Computed values

When monoclinic CrAsS4 (C2/m, No. 12) (relaxed from C2) is calculated with TASK, the largest atomic spin magnetic moment is 3.271 μ_B.
We ran DFT-PBEsol on tetragonal ErCoC (P42/mmc, No. 131) and found that its largest atomic spin magnetic moment is 2.672 μ_B.
We ran DFT-HSE06 on triclinic C10H10FeN4O10 (P-1, No. 2) (under 3 GPa) and found that its largest atomic spin magnetic moment is 3.591 μ_B.
When RbNa2MnO4 (I-4) is calculated with DD-r2SCANH, the largest atomic spin magnetic moment is 1.948 μ_B.
We ran DFT (LDA) on VPtSe2Te2 (Cm) (spins 120° spiral) and found that its largest atomic spin magnetic moment is 0.444 μ_B.
We ran DFT (LDA) on VTe (Cmcm) and found that its largest atomic spin magnetic moment is 1.891 μ_B.
When monoclinic perovskite bismuth manganite (C2/c, No. 15) (ferromagnetic (100) sheets with alternating magnetization) is calculated with AM05, the largest atomic spin magnetic moment is 4.306 μ_B. As measured, BiMnO3 (monoclinic perovskite, C2) has an ordered moment of 3.2 μB (for Mn, 20 K, neutron powder diffraction).
We ran DFT-r2SCAN on cubic TiF3Cl (Pm-3m, No. 221) and found that its largest atomic spin magnetic moment is 0.444 μ_B.
When O'3-NaNiO2 (C2/m) is calculated with HSE03, the largest atomic spin magnetic moment is 0.883 μ_B. Experiment gives it an ordered moment of 1 μB (monoclinic Jahn-Teller distorted layered structure, powder, for Ni, neutron diffraction).
We ran DFT-r2SCAN on monoclinic H4MnO2Cl2 (C2/m, No. 12) (-1.5% strain applied along the [001] axis) (remark: not the ground state) and found that its largest atomic spin magnetic moment is 4.551 μ_B, its elastic strain energy is 0.521 meV/atom and its uniaxial stress (tension positive) is -0.622 GPa.
We ran SCAN on rhombohedral Mn3Sn2S2 (R-3m, No. 166) (remark: doubtful: it relaxed to a cell whose proportions differ from the given one's by over 8%) and found that its largest atomic spin magnetic moment is 3.482 μ_B.
We ran rev-vdW-DF2 on monoclinic H2MnO2 (C2/m, No. 12) ((001) plane strained biaxially by -1%) and found that its largest atomic spin magnetic moment is 4.462 μ_B, its elastic strain energy is 1.000 meV/atom and its half-trace of the in-plane stress tensor (compression negative) is -1.596 GPa. Experiment gives unstrained H2MnO2 (trigonal, P-3m1) an ordered moment of 4.9 μB (for Mn, 4.2 K).
When NiWO4 (P2/c) (+2% biaxial strain in the (010) plane) is calculated with LAK, the largest atomic spin magnetic moment is 1.703 μ_B. Experiment gives NiWO4 (P2/c) an ordered moment of 2.25 μB (for Ni, by neutron diffraction, on a single crystal).
We ran DFT-HSE06 on orthorhombic Sc2MnTeO8 (Cmmm, No. 65) (ferromagnetic (010) sheets with alternating magnetization) and found that its largest atomic spin magnetic moment is 3.009 μ_B and its median ħω of optical transitions is 7.917 eV.
We ran DFT (LDA) on trirutile Ta2VO6 (under biaxial strain of +3% in the (001) plane, other dimensions fixed) (remark: not the ground state) and found that its largest atomic spin magnetic moment is 2.413 μ_B.
When rhombohedral Sc2TiVO6 (R3, No. 146) is calculated with DFT-PBEsol (remark: not the ground state), the largest atomic spin magnetic moment is 1.825 μ_B.
We ran revPBE0 on triclinic InCrBF6 (P1, No. 1) (moments aligned in the same direction) and found that its largest atomic spin magnetic moment is 3.682 μ_B.
We ran DFT-HSE06 on α-MnMoO4-type CrVO4 (C2/m) (at 1.5 GPa) and found that its largest atomic spin magnetic moment is 2.820 μ_B. Experiment gives CrVO4 (Cmcm) at ambient pressure an ordered moment of 2.1 μB (for Cr, 4.2 K).
We ran DFT-HSE06 on tetragonal manganese molybdate (P4/nbm, No. 125) (remark: not the ground state) and found that its largest atomic spin magnetic moment is 4.599 μ_B and its median ħω of optical transitions is 7.406 eV.
We ran DFT-HSE06 on monoclinic RbKMoCl4Br2 (C2, No. 5) (-2.4% strain applied along the [001] axis) and found that its largest atomic spin magnetic moment is 1.524 μ_B.
When rhombohedral FeHfF6 (R-3, No. 148) is calculated with DFT-HSE06, the largest atomic spin magnetic moment is 3.753 μ_B.
We ran PBE+U on tetragonal SrCuV2F11 (I4/m, No. 87) and found that its largest atomic spin magnetic moment is 1.310 μ_B.
When monoclinic Mg4MnCd3S4Te4 (Cm, No. 8) (uniaxial [010] strain of +4.5%, laterally clamped) is calculated with DFT-PBEsol, the largest atomic spin magnetic moment is 4.253 μ_B, the elastic strain energy is 11.29 meV/atom and the uniaxial stress (tension positive) is 2.851 GPa.
We ran HSE12 on tetragonal Cs2FeBrF6 (I4/mmm, No. 139) and found that its largest atomic spin magnetic moment is 4.362 μ_B.
We ran SCAN0 on monoclinic CsCrSb2S7 (C2, No. 5) (↑↑↓ spin order) and found that its largest atomic spin magnetic moment is 2.978 μ_B.
When rhombohedral Ni3PO7 (R3m, No. 160) is calculated with DFT-r2SCAN, the largest atomic spin magnetic moment is 1.810 μ_B.
We ran vdW-DF2 on monoclinic LaV2O6 (C2/m, No. 12) ((010) plane strained biaxially by -1.5%) and found that its largest atomic spin magnetic moment is 0.505 μ_B, its elastic strain energy is 2.077 meV/atom and its half-trace of the in-plane stress tensor (compression negative) is -1.235 GPa.
When trigonal V2Re2S3Te5 (P3m1, No. 156) is calculated with rVV10 (remark: doubtful), the largest atomic spin magnetic moment is 0.882 μ_B.
When orthorhombic Ca2MnGeSi2 (Fddd, No. 70) is calculated with DFT-PBE, the largest atomic spin magnetic moment is 3.250 μ_B.
We ran DFT-PBEsol on orthorhombic rubidium ferrate (Cmcm, No. 63) (ferromagnetic (001) sheets with alternating magnetization) and found that its largest atomic spin magnetic moment is 1.243 μ_B and its relative energy vs. the run started from ferromagnetic order is -3.17 meV per Fe atom.
We ran HSE03 on L10 PtMn and found that its largest atomic spin magnetic moment is 4.248 μ_B. In experiments on it, the ordered moment is 4.3 μB (tetragonal, for Mn, 290 K).
When HCoOCl (P63mc) (spins parallel) is calculated with B3LYP, the largest atomic spin magnetic moment is 2.661 μ_B.